Computed values

DFT-r2SCAN gives a substitutional selenium impurity at the sulfur site (SeS) (next to 1 Cu and 2 Pt) in lisiguangite (CuPtBiS3) (1 out of 24) a cell parameter a of 4.958 Å, a unit cell dimension b of 7.761 Å, a c lattice constant of 12.68 Å, an average distance from the dopant site to its 3 nearest neighbors of 2.438 Å and a relative change in volume per atom of 0.507 %. DFT-r2SCAN predicts that SnGeSi2O8 (Pm, monoclinic) has a cell parameter a of 4.355 Å, a unit cell dimension b of 2.863 Å, a c lattice constant of 8.863 Å and a ∠(a, c) of the conventional cell of 90.11 °. r2SCAN+D3(BJ) gives a substitutional bromine impurity at the selenium site (BrSe) (site 5 of 7) in Hf3ZrSe7Te (P3m1, trigonal) (1 out of 21) a cell parameter a of 3.766 Å, a c lattice constant of 25.21 Å, an average distance from the dopant site to its 3 nearest neighbors of 2.827 Å and a relative change in volume per atom of -0.072 %. r2SCAN+D3(BJ) gives a substitutional bismuth impurity at the hafnium site (BiHf) in HfCl2Br2 (P2/c, monoclinic) (1 out of 6) a cell parameter a of 6.386 Å, a unit cell dimension b of 7.889 Å, a c lattice constant of 6.288 Å, an average distance from the dopant site to its 6 nearest neighbors of 2.728 Å and a relative change in volume per atom of 1.127 %. DFT-r2SCAN gives a substitutional hafnium impurity at the strontium site (HfSr) in Sr2CoPdN (P4/mmm, tetragonal) (1 out of 12) a cell parameter a of 5.287 Å, a c lattice constant of 3.502 Å, an average distance from the dopant site to its 2 nearest neighbors of 2.328 Å and a relative change in volume per atom of -2.900 %. DFT-r2SCAN predicts that tetragonal lanthanum vanadate (I4_1/amd, tetragonal) has a cell parameter a of 7.467 Å and a c lattice constant of 6.543 Å. Experimentally, LaVO4 (I41/amd) has a = 7.458, c = 6.542 Å (X-ray diffraction). DFT-r2SCAN gives a substitutional zinc impurity at the indium site (ZnIn) in Zr2PdCu3In2 (P-4m2, tetragonal) (1 out of 8) a cell parameter a of 4.528 Å, a c lattice constant of 6.442 Å, an average distance from the dopant site to its 14 nearest neighbors of 2.904 Å and a relative change in volume per atom of -1.188 %. DFT-PBEsol gives a (001) film of ScTi3 (about 9 Å thick ({0001} on the underlying hexagonal axes)) a cell parameter a of 5.994 Å, a unit cell dimension b of 10.35 Å, a mean distance to the closest neighbouring atom of 2.725 Å and a thickness t measured between outermost atomic centres of 7.649 Å. DFT-r2SCAN predicts that a substitutional aluminum impurity at the mercury site (AlHg) in CuHgF5 (C2/m, monoclinic) (1 out of 4) has a cell parameter a of 7.400 Å, a unit cell dimension b of 7.933 Å, a c lattice constant of 3.757 Å, an average distance from the dopant site to its 6 nearest neighbors of 1.839 Å and a relative change in volume per atom of -5.553 %. DFT-r2SCAN predicts that a substitutional germanium impurity at the tellurium site (GeTe) in copper aluminum telluride (I-42d, tetragonal) (doped with 6.25% germanium) has a cell parameter a of 6.007 Å, a c lattice constant of 12.00 Å, an average distance from the dopant site to its 4 nearest neighbors of 2.443 Å and a relative change in volume per atom of -1.201 %. DFT-r2SCAN predicts that a substitutional arsenic impurity at the antimony site (AsSb) (next to 1 Co, 1 Rh and 2 Sb) in RhCo3Sb12 (R-3, rhombohedral) (1 out of 24) has a cell parameter a of 12.87 Å, a c lattice constant of 7.848 Å, an average distance from the dopant site to its 4 nearest neighbors of 2.655 Å and a relative change in volume per atom of -1.075 %. DFT-r2SCAN gives CoPtNi3Al5 (P4mm, tetragonal) a cell parameter a of 2.855 Å and a c lattice constant of 14.95 Å.